| crystal | space group | case | experimental value | method | remark | result |
|---|---|---|---|---|---|---|
| PdCoO2 delafossite | - | - | a = 2.83, c = 17.73 Å (3R delafossite, 300 K) | r2SCAN meta-GGA | - | cell parameter a 2.829 Å; c lattice constant 17.77 Å; crystal density 7.981 g/cc; mean distance to the closest neighbouring atom 1.922 Å; d_min(Co–first shell) 1.896 Å; longest Co–neighbour distance in the first coordination sphere 1.896 Å |
| ordered Si0.5Ge0.5 | P-6m2 | - | - | WC | - | V/N 21.7 Å³/atom |
| RbLiPb2S3 | Cm | - | - | PET-MAD-S 1.6 (machine-learned potential) | doubtful: it relaxed to a cell whose proportions differ from the given one's by over 8% | B0 14 GPa |
| C14H10N4O4 | P-1 | - | volume = 10.53 Å³/atom (298 K, diffraction) | r2SCAN+D3(BJ) | - | V/N 10.1 Å³/atom |
| GdSn3 | Pm-3m | - | - | HSE12s | not the ground state | computed electronic band gap 0.00 eV |
| Mg4La2AuAg | Pm | - | - | WC | doubtful: it includes the strain energy of another functional's geometry | total energy with respect to the Amm2 configuration with 67% unlike-atom pairs -0.786 meV atom⁻¹ |
| NaAs3O4Br2 | Amm2 | - | - | r2SCAN meta-GGA | - | V/N 15.9 Å³/atom |
| Ba2ReNiO6 | Fm-3m | in the Ba2UNiO6 lattice | unstrained Ba2ReNiO6 (Fm-3m): saturation moment per atom = 0.1 μB | PBEsol+SOC | - | magnetic moment 0.17 μB per atom |
| C2F6Hg2O6S2 | P-1 | at a pressure of 1.5 GPa | - | HSE06+D3 | - | cell parameter a 5.033 Å; lattice constant b 5.210 Å; c lattice constant 9.632 Å; crystal density 4.664 g/cc; mean distance to the closest neighbouring atom 1.473 Å |
| CsCaBiBr6 | P-31c | - | - | r2SCAN meta-GGA | - | conduction-band effective mass 2.51 mₑ |
| IrCu6 | R-3m | - | - | MACE-MPA-0 (machine-learned potential) | - | C11 244.0 GPa; C12 118.5 GPa; C13 87.02 GPa; C33 282.4 GPa; C44 27.90 GPa |
| ordered Co3Al0.5Ga0.5Si2 | P6/mmm | - | - | GGA-PBEsol | - | N(E) within ~0.4 eV of EF 0.776 states/eV per atom; Voigt–Reuss–Hill shear modulus 111.5 GPa; modulus of elasticity (Hill average) 279.9 GPa; C11 342.9 GPa; C12 119.8 GPa; C13 106.8 GPa |
| Au2SnSb | P4/mmm | ε_[110] = -0.8%, uniaxial | - | MS-PBEl | - | N(E) within ~0.2 eV of EF 0.428 states/eV per atom; mean Fermi speed 11.89 10⁵ m/s; strain energy Es 0.849 meV atom⁻¹; tension-positive uniaxial stress -1.508 GPa |
| alpha-tin monosulfide | - | +1.6% biaxial strain parallel to (001) | unstrained SnS (orthorhombic, Pnma): hole mass = 0.95 m_e (density-of-states) | GGA-PBEsol | doubtful: it relaxed to a cell whose proportions differ from the given one's by over 8% | harmonic mean of the directional hole effective masses 0.200 mₑ; strain energy Es 1.957 meV atom⁻¹; average in-plane normal stress (+ tensile, − compressive) 0.830 GPa |
| ordered YAs0.5Sb0.5 | P3m1 | at a pressure of 1.5 GPa | - | SOGGA | - | V/N 25.8 Å³/atom |
| FeCo2Rh | I-4m2 | - | - | DFT-LDA | doubtful | spin-orbit-induced magnetic anisotropy energy (positive for an easy axis) -0.086 meV atom⁻¹; magnetocrystalline anisotropy energy density (positive for an easy axis) -1.285 MJ/m³; orbital moment m_orb of the most strongly magnetic element 0.052 Bohr magnetons |
| C5H8NO3PSe | P21/c | - | - | MACE-MPA-0+D3(BJ) (machine-learned potential) | - | formation energy from the elements -0.62 eV/atom |
| L12 Pt3Ag | Pm-3m | +1% uniaxial strain along [110], other dimensions held | - | GGA-PBEsol | doubtful | N(E) within ~0.2 eV of EF 0.929 states/eV per atom |
| Na4AuI2Cl | P-1 | - | - | PBEsol+D3 | - | conduction-band effective mass 0.34 mₑ |
| ZrSc3N4 | Pm-3m | - | - | LAK | - | V/N 11.8 Å³/atom |
| PbSiGe2 | Pmm2 | +0.75% biaxial strain parallel to (001) | - | PET-OMat-S (machine-learned potential) | - | V/N 27.5 Å³/atom |
| Mg3La2LuN3O3 | C2/m | - | - | r2SCAN meta-GGA | - | crystal density 5.948 g/cc; mean distance to the closest neighbouring atom 2.120 Å; cell parameter a 10.81 Å; lattice constant b 4.769 Å; c lattice constant 6.765 Å; angle β between the conventional lattice vectors a and c 99.57 deg |
| ordered Ba3Mg0.5Hg0.5 | I4/mmm | - | - | DFT-LDA | - | computed electronic band gap 0.00 eV |
| Np (neptunium) | Im-3m | - | - | CHGNet 0.3.0 (machine-learned potential) | - | C11 183.8 GPa; C12 128.6 GPa; C44 -73.81 GPa |
| Hg4Mg3Se2Te5 | R3m | - | - | PET-OMAD-S (machine-learned potential) | - | Voigt–Reuss–Hill shear modulus 10.27 GPa; modulus of elasticity (Hill average) 28.35 GPa; C11 58.37 GPa; C12 33.23 GPa; C13 28.35 GPa; C33 60.05 GPa |
| C18H16N2O4 | P-1 | at a pressure of 4.5 GPa | - | PET-OMat-S+D3(BJ) (machine-learned potential) | without LO-TO splitting | ω_max(Γ) 3217 cm^-1 |
| Cd2SeS | Pmc21 | - | Cd2SeS (alloy, P63mc): refractive index = 2.35 (film, transmission) | HSE06 hybrid DFT | - | threshold energy for strong absorption (10 per micrometer) 3.522 eV; power reflection coefficient at 589 nm 18.99 %; refractive index at a wavelength of 589 nm 2.515; k at 589 nm 0.252; refractive index at a wavelength of 193 nm 2.144; k at 193 nm 1.377 |
| Sc2Pd2Ge3 | Cmcm | - | - | r2SCAN meta-GGA | - | formation energy from the elements -0.78 eV/atom |
| NbMo7 | P4/mmm | - | - | MACE-MPA-0 (machine-learned potential) | - | Voigt–Reuss–Hill shear modulus 108.0 GPa; modulus of elasticity (Hill average) 289.7 GPa; C11 435.1 GPa; C12 279.9 GPa; C13 193.9 GPa; C33 531.4 GPa |
| GeSiO3 | Pm-3m | - | - | GGA-PBEsol | - | computed Eg (direct) 2.379 eV |
| YbSe (ytterbium monoselenide) | Pm-3m | in the PuSe lattice | unstrained YbSe (Fm-3m): optical gap = 1.5 eV (optical absorption) | r2SCAN meta-GGA | - | computed electronic band gap 0.00 eV |
| BaPbHf2O6 | Pmm2 | - | - | SevenNet-l3i5 (machine-learned potential) | - | formation energy from the elements -2.97 eV/atom |